Simulation summary

At the DFT-LDA level, AlB2P3 [Cmc21] shows a formation energy referenced to the P63mc phases of BP and AlP of 141.7 meV per atom.

At the AM05 level, the (010) surface plane of Ga1 In1 S3 [Cc] (thickness t = 10.0 Å) (remark: doubtful: it includes the strain energy of another functional's geometry) shows a surface energy γ of 0.59 J m-2.

At the DFT (PBE) level, the (11-20) surface of Hg2STe [R3m] (8.8 Å film) shows an electron affinity of 4.44 eV.

According to r2SCAN meta-GGA, cobalt-site aluminum (Al$_{Co}$) (6-fold site) in tricobalt tetrasulfide [I4$_{1}$/amd] (site fraction 1/12) (remark: doubtful) has a mean density of states in a window of roughly ±0.4 eV centred on E$_{F}$ of 0.670 states/eV per atom.

At the DFT (PBE) level, the (10-10) surface of LiCl [P63mc] (10.2 Å film) shows a surface energy γ of 0.20 J m-2.

At the DFT (PBE) level, Au1 Cu2 Mn3 Sn2 [Pm] shows a mean density of states in a window of roughly ±0.4 eV centred on E$_{F}$ of 0.727 states/eV per atom, a spin polarization ratio near the Fermi energy of -23.26 % and a highest spin magnetic moment among all atomic sites of 3.008 Bohr magnetons.

At the SCAN level, S1 Se2 Zn3 [P3m1] shows a computed maximum bandgap in the neighbourhood of the Fermi energy of 1.865 eV and a computed E$_{gap}$ (HOMO-LUMO) of 1.865 eV.

At the PET-OMat-S (machine-learned potential) level, SrZrBi2 [R-3m] (remark: without LO-TO splitting) shows a highest-frequency Γ mode without LO–TO splitting of 147 cm-1.

According to DFT (PBEsol), Al2 Co1 [P$\bar{3}$m1] has a mean density of states in a window of roughly ±0.4 eV centred on E$_{F}$ of 0.719 states/eV per atom, a spin polarization ratio near the Fermi energy of -40.12 % and a highest spin magnetic moment among all atomic sites of 1.446 Bohr magnetons.

According to PET-OMat-S (machine-learned potential), antifluorite Mg2Ge [Fm-3m] has a V/N of 22.0 Å^3/atom.

At the r2SCAN meta-GGA level, the (010) surface plane of Cu2 Pt1 [Immm] (thickness t = 9.2 Å) shows an electron work function of 4.98 eV.

At the HSE06 hybrid DFT level, gallium-site germanium (Ge$_{Ga}$) (site 2 of 2) in Ga2 In2 S1 Se3 [P3m1] (site fraction 1/8) shows a computed E$_{gap}$ (HOMO-LUMO) of 0.000 eV.

According to DFT (PBEsol), the (11-20) surface of TaWC [P3m1] (7.7 Å film) has a mean distance to the closest neighbouring atom of 2.091 Å, a film thickness (nucleus to nucleus) of 6.187 Å and a minimum nearest-neighbour distance of 2.035 Å.

According to RPBE, the neutral fluorine vacancy (V$_{F}$) in Ca1 Cl1 F1 [P6$_{3}$/mmc] (24-atom host supercell, chemical potentials taken from the elemental phases) (remark: doubtful: it includes the strain energy of another functional's geometry) has an E$_{form}$ of 6.08 eV.

According to r2SCAN meta-GGA, the (100) surface plane of ε-Au$_{3}$In (thickness t = 9.4 Å) (remark: doubtful: it includes the strain energy of another functional's geometry) has a surface energy γ of 0.69 J m-2.

At the PET-OMAD-S (machine-learned potential) level, the (10-11) surface of rhombohedral Sb [R-3m] (14.4 Å film) shows a surface energy γ of 0.34 J m-2.

According to DFT-LDA, Ga1 In1 N3 Sc1 [Pm] (remark: doubtful: it includes the strain energy of another functional's geometry) has a formation energy referenced to the P21/m phases of Sc$_{2}$InN$_{3}$ and Ga$_{2}$InN$_{3}$ of 55.19 meV per atom.

According to PET-OMat-S (machine-learned potential), gold-site indium (In$_{Au}$) in Au1 Sc1 Si1 [P$\bar{6}$m2] (site fraction 1/8) has a substitution energy of 1.78 eV.

According to DFT (PBE), a neutral germanium interstitial (Ge$_{i}$) in Ge6 Si5 Sn1 [Pm] (cell size N$_{atoms}$ = 24) has a computed E$_{gap}$ (HOMO-LUMO) of 0.000 eV.

At the DFT (PBEsol) level, the (110) surface plane of As1 In2 P1 [I$\bar{4}$2d] (thickness t = 8.4 Å) shows a surface energy γ of 0.61 J m-2.

According to DFT-LDA, the (11$\bar{2}$0) surface plane of Pb5 S3 Te2 [R$\bar{3}$m] (thickness t = 8.6 Å) has a computed bandgap energy of 1.00 eV.

At the r2SCAN meta-GGA level, a 2D sheet of Ge4 H1 (H → Cl in the outermost H layer) shows a VBM depth below vacuum of 6.12 eV.

According to MACE-MPA-0 (machine-learned potential), Mg2 O6 Sn1 Zr1 [I4/m] has a V/N of 12.6 Å^3/atom.

According to r²SCAN+SOC, HfTi3 [P4/mmm] has a mean density of states in a window of roughly ±0.2 eV centred on E$_{F}$ of 1.611 states/eV per atom.

At the PET-OMat-S (machine-learned potential) level, Au2Cu [P-3m1] shows a ΔH$_{f}$ of -0.01 eV/atom.

According to DFT (PBE), the (010) surface plane of iron diantimonide [Pnnm] (thickness t = 9.6 Å) (remark: doubtful) has a mean density of states in a window of roughly ±0.2 eV centred on E$_{F}$ of 0.789 states/eV per atom.

At the DFT (PBE) level, the (11$\bar{2}$0) surface plane of Ge2 Sn1 [P3m1] (H-passivated thin film, t = 8.6 Å) shows an electron affinity of 3.89 eV.

At the r2SCAN meta-GGA level, silicon-site gallium (Ga$_{Si}$) (next to 3 Nb, 5 Si and 2 W) in Mo1 Nb1 Si8 W2 [Cmmm] (dopant: Ga, 3.12%) shows a lattice parameter a of 4.566 Å, a b of 7.914 Å, a c-axis length of 9.130 Å, an average bond length at the dopant site (10 nearest neighbors) of 2.663 Å and a volumetric strain based on volume per atom of 0.461 %.

According to DFT (PBE), scheelite-type yttrium orthovanadate has a V/N of 12.1 Å^3/atom. Experimentally, YVO4 (I41/amd) has a volume of 13.28 Å³/atom (diffraction).

At the DFT (PBEsol) level, the (001) surface plane of tantala [C2/m] (thickness t = 10.3 Å) shows an electron affinity of 4.27 eV. In the lab, Ta2O5 (phase not stated) shows an electron affinity of 3.3 eV.

According to WC, a 2D sheet of Cl5 Cr2 I1 has a highest spin magnetic moment among all atomic sites of 2.697 Bohr magnetons.

At the DFT (PBEsol) level, As2 In4 P1 Sb1 [Pmm2] shows a mean As–neighbor distance (4 nearest neighbors) of 2.647 Å.